DFT results

Crystal; Space group; Case; measured; Theory; Remark; Highest-frequency Γ mode without LO–TO splitting [cm-1]
Ti2Cd; I4/mmm; -; -; DFT-HSE06; without LO-TO splitting; 301
La2 O6 Sn1 Sr1; R-3; -; -; SevenNet-l3i5 (machine-learned potential); without LO-TO splitting; 578
RhPt2Zn; Cmmm; -4.5% biaxial strain in the (001) plane, other dimensions held; -; DFT-r2SCAN; without LO-TO splitting; 289
Au7 Co1; Fm-3m; -; -; DFT-PBEsol; "not the ground state; without LO-TO splitting"; 170
AgZnGaS3; Cm; -; -; DFT-HSE06; without LO-TO splitting; 388
Hf1 Pd2 Sr1; P4/mmm; -; -; DFT-HSE06; without LO-TO splitting; 161
Cu1 La1 S3 Sn1; P2₁/m; -; -; DFT-PBEsol; without LO-TO splitting; 289
Mg3 Se1 Te2; Immm; -; -; DFT-PBEsol; without LO-TO splitting; 228
Al1 Ga1 Zn1; F-43m; -; -; DFT-HSE06; without LO-TO splitting; 223
Co1 Ga1 Hf1 Mg1; F-43m; at the lattice parameters of MgHfRhGa; -; DFT-HSE06; without LO-TO splitting; 269
Cd1 H6 Ir1 Na1; F-43m; -; -; DFT-PBEsol; without LO-TO splitting; 2085
As4 B1 In4 P1; Imm2; -; -; PET-OMat-S (machine-learned potential); without LO-TO splitting; 488
Ta2WO8; Cm; +1.5% biaxial strain in the (001) plane; -; DFT-HSE06; without LO-TO splitting; 960
Mn1 Nb1 Pt2; P4/mmm; -; -; DFT-PBEsol; without LO-TO splitting; 204
HgZnS2; Pna21; -1% biaxial strain in the (001) plane; -; Stillinger-Weber (force field); without LO-TO splitting; 449
Ag1 F6 K2 Rh1; Fm-3m; -; -; DFT-PBEsol; without LO-TO splitting; 516
In1 N1 Zr2; R-3m; -; -; DFT-r2SCAN; without LO-TO splitting; 505
indium antimonide; P4₂/mnm; -; InSb (zincblende, F-43m): highest zone-centre phonon = 179.6 cm⁻¹ (300 K, polarized micro-Raman); DFT-r2SCAN; without LO-TO splitting; 189
F6 I1 Na1; R-3; -; -; DFT-PBEsol; without LO-TO splitting; 561
tetragonal yttrium niobate; -; +0.75% [001] uniaxial strain; unstrained YNbO4 (M fergusonite (monoclinic), C2/c): highest zone-centre phonon = 815 cm⁻¹ (powder, Raman-active modes only, Raman spectroscopy); DFT-r2SCAN; without LO-TO splitting; 802
Ga1 In4 P1 Sb4; R3m; -; -; PET-OMAD-S (machine-learned potential); without LO-TO splitting; 295
palladium diarsenide; C2/c; -; -; DFT-r2SCAN; without LO-TO splitting; 267
ordered AuBr₁.₅Cl₀.₅; Pm; -; -; rVV10; without LO-TO splitting; 214
Hf3 S4 Te2; C2/m; (100) in-plane biaxial strain of -1%; -; r2SCAN+D3(BJ); without LO-TO splitting; 327
Hg5BeSe2Te4; P3m1; -; -; MACE-MPA-0 (machine-learned potential); without LO-TO splitting; 438
Mo2 Pt2 Se7 Te1; P3m1; at the lattice parameters of Zr₂Pt₂Se₇Te; -; rVV10; without LO-TO splitting; 207
Cd1 Hf2 Mg2 O8 Zn1; Imm2; -; -; DFT-r2SCAN; without LO-TO splitting; 698
Heusler YAu2In; Fm-3m; -; -; DFT-PBEsol; without LO-TO splitting; 152
Bi1 O2 S1 Sc1; P4mm; -; -; SevenNet-l3i5 (machine-learned potential); without LO-TO splitting; 495
Li1 Lu2 O6 Ru1; P2₁/c; -1.6% [010] uniaxial strain; -; DFT-r2SCAN; without LO-TO splitting; 693
Ge1 O6 Y2 Zn1; R3; -; -; DFT-HSE06; without LO-TO splitting; 692
Ba1 Ca1 Cu2 Zn2; P-3m1; at the lattice parameters of BaCaAg₂Zn₂; -; DFT-PBEsol; without LO-TO splitting; 196